DFT results

Within rigid-ion Morse (force field), BaCaTi2O6 (P4mm) (remark: doubtful: it relaxed to a cell whose proportions differ from the given one's by over 8%) is found to have a cell volume per atom of 12 A^3/atom. Ti₅TaAl₂C₄ (P3m1) was studied in PET-OMat-S (machine-learned potential), where its cell volume per atom equals 13 A^3/atom. When GdAu (Pm-3m) at ambient pressure is measured, the volume is 23.19 Å³/atom (diffraction). GdAu (Pm-3m) (at 4 GPa) was studied in CHGNet 0.3.0 (machine-learned potential), where its cell volume per atom equals 23 A^3/atom. Within PET-OMat-S (machine-learned potential), ZrNbO₄ (P4/mmm) (uniaxially strained by +2.4% along [001]) is found to have a cell volume per atom of 11 A^3/atom. Within PET-OMAD-S (machine-learned potential), ZnTiBi2 (P3m1) is found to have a cell volume per atom of 27 A^3/atom. Within PBE+U, RbKCo2F6 (P4/mmm) is found to have a cell volume per atom of 14 A^3/atom. Measurements on La3ReO8 (P21/m) find a volume of 13.90 Å³/atom (diffraction). Within PET-OMat-S+D3(BJ) (machine-learned potential), La3ReO8 (Cmcm) is found to have a cell volume per atom of 14 A^3/atom. CaSrTi₂O₆ (Amm2) ((001)-plane biaxial strain: -2%) was studied in PET-OMat-S (machine-learned potential), where its cell volume per atom equals 12 A^3/atom. Within DFT-PBE, Co₇Si₄ (P-6m2) (spin-polarized, FM) is found to have a cell volume per atom of 11 A^3/atom. Pb₂ScNbO₆ (Pmm2) was studied in DFT-PBE, where its cell volume per atom equals 14 A^3/atom. Eu₃MnFeC₆ (P6₃/m) was studied in PBE+U, where its cell volume per atom equals 14 A^3/atom. Lu₄Bi₃P (Pm-3m) was studied in PET-MAD-S 1.6 (machine-learned potential), where its cell volume per atom equals 27 A^3/atom.